First-principles data

1. Mo4CrMn3 (space group P4/mmm), +3% biaxial strain in the (001) plane: PBEsol theoretical band gap 0.0 eV
2. PdIn2F5 (space group P4/mmm), +2% biaxial strain in the (001) plane: r²SCAN density of states within about 0.2 eV of the Fermi level 0.064 states/eV per atom, energy relative to the unstrained cell 0.782 meV/atom, mean in-plane stress, positive in tension 0.787 GPa
3. tetragonal Cu₄La₄O₄SSe₃ (space group P4mm), +1.6% uniaxial strain parallel to [110]: r²SCAN theoretical smallest direct gap 1.828 eV
4. monoclinic ordered Al₁.₅Ga₀.₅Se₃ (space group Cm), biaxially strained by +3% in the (001) plane, cell otherwise fixed: HSE06 mean distance to the nearest neighbour 2.387 Å, shortest distance from Se to its first shell of neighbours 2.349 Å, longest distance from Se to its first shell of neighbours 2.490 Å
5. Fe9Al2Zn (space group P-3m1): PET-OMat-S (machine-learned potential) shear modulus (Hill average) 50.60 GPa, Young's modulus (Hill average) 134.4 GPa, elastic constant C11 249.3 GPa, elastic constant C12 87.83 GPa, elastic constant C13 54.06 GPa, elastic constant C33 283.4 GPa
6. orthorhombic Al₂In₃P₄As (space group Imm2): B3PW91 theoretical band gap 2.3 eV
7. Rh5Al3 (space group Cmmm): HSE06 volume 13 Å³ per atom
8. hexagonal Pd₃V (space group P6₃/mmc), biaxially strained by +1.5% in the (0001) plane: r²SCAN density of states within about 0.2 eV of the Fermi level 0.779 states/eV per atom, spin polarisation near the Fermi level 61.54 %, largest spin moment on one atom 1.695 μB
9. Tl2YBiS4 (space group Imma): PBEsol volume 25 Å³ per atom
10. hexagonal Ag₆CuSb₂ (space group P6̄2m): AM05 (remark: doubtful: the k-mesh, or the interpolation on it, may be too coarse) density of states within about 0.2 eV of the Fermi level 0.310 states/eV per atom
11. rock-salt potassium bromide, -3% uniaxial strain parallel to [111]: PBEsol lowest optical phonon at the zone centre (negative if imaginary) 111.5 cm⁻¹, mean electronic relative permittivity 2.627, long-wavelength refractive index (mean over directions) 1.621, birefringence (extraordinary less ordinary index) -0.004 [experiment: unstrained KBr (Fm-3m): electronic permittivity = 2.36 (298 K), refractive index = 1.56 (at 632 nm)]
12. c-Zr3N4 (space group I-43d): LDA (remark: doubtful: it includes the strain energy of another functional's geometry) energy of formation -2.2 eV per atom
13. tetragonal Sn₃Bi₄O₁₂ (space group I4/mmm), in the Bi₄Ti₃O₁₂ lattice: rev-vdW-DF2 hole mass (harmonic mean over directions) 1.227 m_e
14. tetragonal Ga₂CoMgSr (space group P4/mmm), antiferromagnetic order between adjacent (100) planes: PBEsol net moment 0.0 μB per atom
15. Pt4GeS4Se (space group R3m): PET-OMat-S (machine-learned potential) lowest optical phonon at the zone centre (negative if imaginary) -93.27 cm⁻¹
16. C2H6N10O2 (space group P-1), at 4.5 GPa: HSE06+D3 volume 8 Å³ per atom [experiment: C2H6N10O2 (P-1) at ambient pressure: volume = 8.73 Å³/atom (153 K, diffraction)]
17. RuNiF6 (space group R-3), on the lattice of FeNiF6: HSE06 largest spin moment on one atom 1.796 μB
18. monoclinic BaSbS₂F (space group P2₁/c): rVV10 hole mass (harmonic mean over directions) 2.533 m_e
19. orthorhombic bismuth orthoniobate (BiNbO₄) (space group Cmc2₁), -1% uniaxial strain parallel to [100]: HSE06 theoretical smallest direct gap 3.998 eV, energy relative to the unstrained cell 1.233 meV/atom, uniaxial stress, positive in tension -2.804 GPa [experiment: unstrained BiNbO4 (P-1): band gap = 3.36 eV (powder, diffuse reflectance)]
20. hexagonal iron monosulfide (FeS) (space group P6₃/mmc): MS-PBEl energy of formation -0.2 eV per atom [experiment: FeS (α, P-62c): formation enthalpy = -100 kJ/mol (298 K)]
21. tetragonal CuPt₆Zr (space group P4/mmm): vdW-DF-C09 density of states within about 0.2 eV of the Fermi level 0.876 states/eV per atom
22. hexagonal ordered TiSe₁.₅Te₀.₅ (space group P6̄m2): HSE06 theoretical band gap 0.0 eV
23. orthorhombic AlMnLi₂O₄ (space group Pmn2₁): PET-OMat-S (machine-learned potential) bulk modulus 81 GPa
24. orthorhombic Al₂SnCo (space group Cmcm): r²SCAN energy of formation -0.1 eV per atom